Calculated properties

Experimentally, unstrained MgGeO3 (C2/c) has a volume of 10.88 Å³/atom (293 K, diffraction).
Task: estimate the rigid-ion Morse (force field) result for rhombohedral magnesium metagermanate (MgGeO<sub>3</sub>) (R32) ((0001) biaxial strain, ε = -1.2%).
Answer: cell volume per atom 9.6 Å³ per atom

Task: estimate the PET-OMAD-S (machine-learned potential) result for orthorhombic Li<sub>5</sub>PS<sub>4</sub>Cl<sub>2</sub> (Amm2) ((001) biaxial strain, ε = -0.5%).
Answer: cell volume per atom 17.9 Å³ per atom

Q: What does MACE-MPA-0+D3(BJ) (machine-learned potential) give for rhombohedral Nb<sub>2</sub>LiAgO<sub>6</sub> (R3)?
A: The cell volume per atom is 11.8 Å³ per atom.

Task: estimate the PET-OMat-S+D3(BJ) (machine-learned potential) result for trigonal ordered W<sub>0.5</sub>Mo<sub>0.5</sub>S<sub>1.75</sub>Se<sub>0.25</sub> (P3m1) (1 GPa).
Answer: cell volume per atom 17.5 Å³ per atom

Q: What does LDA give for PbZnTe2 (P3m1)?
A: The cell volume per atom is 27.4 Å³ per atom.

Measurements on Si (Fd-3m) find a volume of 20.02 Å³/atom (298 K, diffraction).
Task: estimate the PET-MAD-S 1.6 (machine-learned potential) result for Si (Pm-3m).
Answer: cell volume per atom 15.7 Å³ per atom

Q: What does PET-OMat-S (machine-learned potential) give for tetragonal ZrHf<sub>2</sub>SiO<sub>8</sub> (I-4m2)?
A: The cell volume per atom is 12.2 Å³ per atom.

Q: What does PBEsol give for tetragonal ordered MnSe<sub>0.5</sub>Te<sub>0.5</sub> (P-4m2) (remark: not the ground state)?
A: The cell volume per atom is 27.2 Å³ per atom.

Q: What does PET-OMAD-S (machine-learned potential) give for tetragonal ordered In<sub>0.8</sub>Al<sub>0.2</sub>P<sub>0.2</sub>Sb<sub>0.8</sub> (P4mm)?
A: The cell volume per atom is 25.7 Å³ per atom.

Q: What does GFN1-xTB (tight binding) give for trigonal molybdenum sulfide selenide (MoSeS) (P-3m1) (-0.5% uniaxial deformation along [11-20]) (remark: doubtful: it relaxed to a cell whose proportions differ from the given one's by over 8%)?
A: The cell volume per atom is 18.9 Å³ per atom.

Q: What does r2SCAN give for NaLiMg2F6 (Amm2) (+1% biaxial strain in the (100) plane)?
A: The cell volume per atom is 10.4 Å³ per atom.

Task: estimate the MACE-MPA-0 (machine-learned potential) result for trigonal ordered IrPdGe<sub>0.5</sub>Si<sub>0.5</sub> (P3m1) ((10-10) biaxial strain, ε = +0.5%).
Answer: cell volume per atom 15.3 Å³ per atom

Task: estimate the rSCAN result for cubic ordered Sc<sub>0.25</sub>Ga<sub>0.75</sub>N (Pm-3m).
Answer: cell volume per atom 10.0 Å³ per atom

Task: estimate the PBE+rVV10L result for trigonal InGaYN<sub>3</sub> (P3m1).
Answer: cell volume per atom 12.4 Å³ per atom

Q: What does PET-OMat-S (machine-learned potential) give for tetragonal NiCoSi<sub>2</sub> (P4/mmm)?
A: The cell volume per atom is 10.9 Å³ per atom.

Q: What does PBE give for rhombohedral Tl<sub>3</sub>AsO<sub>3</sub> (R3m)?
A: The cell volume per atom is 23.0 Å³ per atom.

Task: estimate the SevenNet-0 (machine-learned potential) result for tetragonal Fe<sub>2</sub>YLaO<sub>6</sub> (P4/mmm).
Answer: cell volume per atom 12.1 Å³ per atom

Task: estimate the PBE result for orthorhombic ordered In<sub>0.5</sub>Ga<sub>0.25</sub>Al<sub>0.25</sub>As (Pmm2) ((100) biaxial strain, ε = +0.5%).
Answer: cell volume per atom 26.7 Å³ per atom

Q: What does SCAN give for orthorhombic Hg<sub>3</sub>Sb (Pmmm) (8 GPa)?
A: The cell volume per atom is 22.4 Å³ per atom.

Task: estimate the CHGNet 0.3.0 (machine-learned potential) result for tetragonal Ni<sub>3</sub>Pd<sub>3</sub>CoMn (P-4m2) ((001) biaxial strain, ε = -3%).
Answer: cell volume per atom 12.7 Å³ per atom

Task: estimate the AM05 result for tetragonal ordered Hf<sub>0.75</sub>Zr<sub>0.25</sub>S<sub>2</sub> (P-42m).
Answer: cell volume per atom 19.7 Å³ per atom

Q: What does PBEsol give for orthorhombic AgYLiP<sub>2</sub> (Pmmm)?
A: The cell volume per atom is 16.7 Å³ per atom.

Task: estimate the PBEsol result for rhombohedral Al<sub>2</sub>YLaS<sub>6</sub> (R32) ((0001) biaxial strain, ε = -2.4%).
Answer: cell volume per atom 19.0 Å³ per atom

Task: estimate the MACE-MPA-0 (machine-learned potential) result for tetragonal TaZrCN (P4/mmm).
Answer: cell volume per atom 11.6 Å³ per atom